RbCrCl3 (Imma) | r²SCAN+U+rVV10 | cell volume per atom 30.4 Å³ per atom
Bi (elemental bismuth) (C2) | r²SCAN+rVV10 | cell volume per atom 35.3 Å³ per atom [expt.: Bi (R-3m): volume = 35.38 Å³/atom (diffraction)]
Fe₂O₃ (diiron trioxide) (Cm) | r²SCAN+U | cell volume per atom 11.1 Å³ per atom [expt.: Fe2O3 (R-3c): volume = 10.04 Å³/atom (diffraction)]
TlIO₃ (thallium iodate) (R3m) | PBE | cell volume per atom 20.1 Å³ per atom
Na₅LiO₃ (Cmme) | PBE | cell volume per atom 13.5 Å³ per atom
VW₂AlB₄ (Pmmm), no spin | r²SCAN | cell volume per atom 9.8 Å³ per atom
Li2BeS2 (Fdd2) | r²SCANh | cell volume per atom 15.2 Å³ per atom
NbSeBr3 (P2/c) | r²SCAN+D4 | cell volume per atom 29.1 Å³ per atom [expt.: volume = 28.31 Å³/atom (293 K, diffraction)]
Ba₄MgSb₂Te₂ (P4̄m2) | HSE06 | cell volume per atom 40.3 Å³ per atom
LuZnON (P3m1) | r²SCAN | cell volume per atom 12.7 Å³ per atom
Na₃Mn₂O₂S₂ (C2) | r²SCAN | cell volume per atom 17.0 Å³ per atom
BaB₂O₃F₂ (P2₁) | PBE | cell volume per atom 11.3 Å³ per atom
Sc₂PdAl₃ (R3̄m) | r²SCAN | cell volume per atom 17.4 Å³ per atom
In₃NbTe₄ (I4̄3m) | r²SCAN | cell volume per atom 35.4 Å³ per atom
CsGaO2 (Cmce) | r²SCAN | cell volume per atom 19.3 Å³ per atom
Li3Mn2Sn2S8 (P2) | r²SCAN | cell volume per atom 22.9 Å³ per atom
YAuPb (F4̄3m) | r²SCAN | cell volume per atom 26.2 Å³ per atom [expt.: volume = 25.39 Å³/atom (diffraction)]
Ga(OH)₃·H₂O (Pc), no spin | r²SCAN+rVV10 | cell volume per atom 6.7 Å³ per atom
LaFe₃Al (P4/nmm) | PBE | cell volume per atom 17.9 Å³ per atom
Nb₃B₈ (Fmmm) | PBE | cell volume per atom 9.7 Å³ per atom
SrZn2As2 (P-3m1) | r²SCANh | cell volume per atom 22.3 Å³ per atom
Cs₄ThO₄ (C2/m) | r²SCAN+rVV10 | cell volume per atom 24.9 Å³ per atom
Mg3Au (P63/mmc) | PBEsol | cell volume per atom 19.9 Å³ per atom [expt.: volume = 19.72 Å³/atom (diffraction)]
LiSO₃F (lithium fluorosulfate) (C2/m) | r²SCAN+rVV10 | cell volume per atom 12.2 Å³ per atom [expt.: volume = 13.50 Å³/atom (diffraction)]
Hf₂Fe (Fd3̄m) | r²SCAN | cell volume per atom 18.2 Å³ per atom [expt.: volume = 18.11 Å³/atom (diffraction)]
natrite (disodium carbonate) | r²SCAN | cell volume per atom 11.2 Å³ per atom [expt.: volume = 11.56 Å³/atom (295 K, diffraction)]
TlVCl₃ (Pm3̄m) | HSE06 | cell volume per atom 24.9 Å³ per atom
Na₅Cr₂Nb₃O₁₀ (P6̄m2) | r²SCAN | cell volume per atom 10.7 Å³ per atom
Lu₂MnPt₂ (C2/c) | r²SCAN | cell volume per atom 19.9 Å³ per atom
Sc₂Ru (I4/mmm) | PBE | cell volume per atom 20.0 Å³ per atom
KCeSe₄ (P4/nbm) | r²SCAN | cell volume per atom 28.6 Å³ per atom
K2LiVO4 (I-4) | r²SCAN | cell volume per atom 15.0 Å³ per atom [expt.: K2LiVO4 (C2/m): volume = 15.24 Å³/atom (diffraction)]